Calculated properties

- AuPdPtTi [I$\bar{4}$m2]: LAK (remark: doubtful: it includes the strain energy of another functional's geometry) E$_{f}$ -0.6 eV per atom
- Zr4Mn [I4/m]: DFT-r2SCAN density of states within about 0.4 eV of the Fermi energy 1.020 states/eV per atom
- CaIrO3-type ZnNaF$_{3}$: DFT-HSE06 calculated energy band gap 6.6 eV
- Cr3Fe3N2 [P312], 2 + 2 superlattice: DFT-PBEsol E$_{f}$ -0.3 eV per atom
- Ni$_{3}$NbTa [P2$_{1}$/m], 2 + 2 superlattice: DFT (LDA) (remark: doubtful: it includes the strain energy of another functional's geometry) E$_{f}$ -0.3 eV per atom
- TiZrGe$_{2}$O$_{8}$ [P2/c], 2 + 2 superlattice: DFT-HSE06 E$_{f}$ -2.5 eV per atom
- Ni$_{2}$CoFe [P4/mmm]: DFT-PBEsol density of states within about 0.4 eV of the Fermi energy 0.851 states/eV per atom, spin polarisation of the electronic states near the Fermi level -45.75 %, maximum site-projected spin moment 2.691 Bohr magnetons, E$_{MCA}$ (positive: easy axis, negative: easy plane) 0.018 meV/atom, MAE per unit volume (positive for easy-axis anisotropy) 0.272 MJ/m³, local orbital moment on the most magnetic species 0.051 Bohr magnetons; vs expt.: Fe0.25Co0.25Ni0.5 (alloy, Fm-3m): magnetic anisotropy constant 0.0004 MJ/m³ (293 K, K1; composition in %)
- MoIrCo2 [Amm2]: DFT-PBEsol mean atomic volume 12 A^3/atom
- Be8CoIrAl2 [P-4m2], 1 + 1 superlattice: PET-OMat-S (machine-learned potential) E$_{f}$ -0.5 eV per atom
- Pt$_{6}$PdCoSi$_{2}$Ge$_{2}$ [P1], 2 + 2 superlattice: DFT-HSE06 calculated energy band gap 0.0 eV
- Pb$_{2}$Rh$_{3}$Ba [P6/mmm]: DFT-PBEsol density of states within about 0.4 eV of the Fermi energy 0.506 states/eV per atom
- φ-In$_{2}$Ag [I4/mcm]: r²SCAN-L density of states within about 0.4 eV of the Fermi energy 0.401 states/eV per atom
- Ru$_{4}$HgCdP$_{2}$ [C2/m], 2 + 2 superlattice: DFT-PBEsol density of states within about 0.4 eV of the Fermi energy 0.676 states/eV per atom
- Co$_{4}$TiZr [F$\bar{4}$3m]: DFT-HSE06 density of states within about 0.4 eV of the Fermi energy 0.877 states/eV per atom
- hexagonal close-packed Sn: DFT-HSE06 mean atomic volume 27 A^3/atom; vs expt.: Sn (I41/amd): volume 27.05 Å³/atom (diffraction)
- BaAu2AlGa [Pmm2], 1 + 1 superlattice: WC E$_{f}$ -0.6 eV per atom
- Ir$_{3}$Ta [P6$_{3}$/mmc]: mBEEF mean atomic volume 14 A^3/atom; vs expt.: Ir3Ta (Pm-3m): volume 14.70 Å³/atom (diffraction)
- GaZr$_{2}$C [R3m]: DFT-PBEsol mean atomic volume 17 A^3/atom
- GaTiSc [P4/nmm]: AM05 density of states within about 0.4 eV of the Fermi energy 1.098 states/eV per atom
- Fe$_{3}$Ti$_{2}$As$_{2}$ [R3m]: DSH calculated energy band gap 1.6 eV
- SnCo$_{2}$Ca$_{2}$Si [P2$_{1}$/m], 2 + 2 superlattice: DFT (LDA) density of states within about 0.4 eV of the Fermi energy 0.782 states/eV per atom
- NiPt$_{4}$Fe$_{3}$ [I4/mmm]: MACE-MPA-0 (machine-learned potential) B$_{0}$ 210 GPa
- Rb2Pt3Se4 [Fmmm]: PET-OMat-S (machine-learned potential) G$_{H}$ 5.32 GPa, polycrystalline Young's modulus (Hill) 14.59 GPa, maximum phonon frequency at Γ (simulation cell) 227.4 cm^-1, Voigt-Reuss-Hill Poisson ratio ν$_{VRH}$ 0.372, polycrystalline longitudinal elastic wave velocity v$_{l}$ 1.967 km/s, transverse sound velocity v$_{t}$ of the polycrystalline aggregate 0.888 km/s
- Ba2Sr2AgAuO4F2 [C2/m], 4 + 4 superlattice: DFT-HSE06 directional harmonic mean hole mass ⟨1/m$_{h}$*⟩⁻¹ 8.212 m0
- VMoB3 [C2/m], 2 + 2 superlattice: DFT-PBEsol E$_{f}$ -0.7 eV per atom
- FeVTa$_{2}$ [P4/mmm]: WC density of states within about 0.4 eV of the Fermi energy 0.810 states/eV per atom, spin polarisation of the electronic states near the Fermi level 8.95 %, maximum site-projected spin moment 0.530 Bohr magnetons, E$_{MCA}$ (positive: easy axis, negative: easy plane) -0.076 meV/atom, MAE per unit volume (positive for easy-axis anisotropy) -0.836 MJ/m³, local orbital moment on the most magnetic species 0.026 Bohr magnetons
- Mg2LaSmCu4 [P-6m2], 1 + 1 superlattice: DFT-PBEsol net magnetic moment μ 0.8 μB per atom
- HfRuSi [P-6m2]: MACE-MPA-0 (machine-learned potential) G$_{H}$ 40.69 GPa, polycrystalline Young's modulus (Hill) 112.7 GPa, single-crystal elastic constant C11 270.9 GPa, single-crystal elastic constant C12 232.1 GPa, single-crystal elastic constant C13 92.96 GPa, single-crystal elastic constant C33 184.2 GPa
- RhLaBN [P4/nmm]: PBEsol+DMFT largest lasting magnetic moment of any d shell in the paramagnetic regime 0.025 Bohr magnetons, largest instantaneous d-shell moment m$_{inst}$ 1.222 Bohr magnetons, quasiparticle mass enhancement 1/Z 1.024
- Zr3Ta3AlIr [R3], 1 + 1 superlattice: MACE-MPA-0 (machine-learned potential) E$_{f}$ -0.2 eV per atom
- Pd$_{2}$Lu$_{2}$Li$_{2}$SiGe [P3m1], 3 + 3 superlattice: DFT-r2SCAN E$_{f}$ -0.7 eV per atom
- WS$_{2}$ [R$\bar{3}$m]: DFT (LDA) calculated energy band gap 0.0 eV; vs expt.: WS2 (P63/mmc): band gap 1.35 eV (indirect)